Simulation summary

1. Na5AgPdF8 (space group Immm): r2SCAN maximum atomic magnetic moment μ_max 1.36 μB, spontaneous magnetization 0.00 T, energy by which FM order is favored over the best competing order -21 meV per magnetic atom
2. Fe2O(PO4) (space group I4_1md): r2SCAN maximum atomic magnetic moment μ_max 3.71 μB, spontaneous magnetization 0.00 T, energy by which FM order is favored over the best competing order -85 meV per magnetic atom [experiment: Fe2O(PO4) (Pnma): ordered moment 4.22 μB (for Fe, the larger of two iron sites, at 12.1 K)]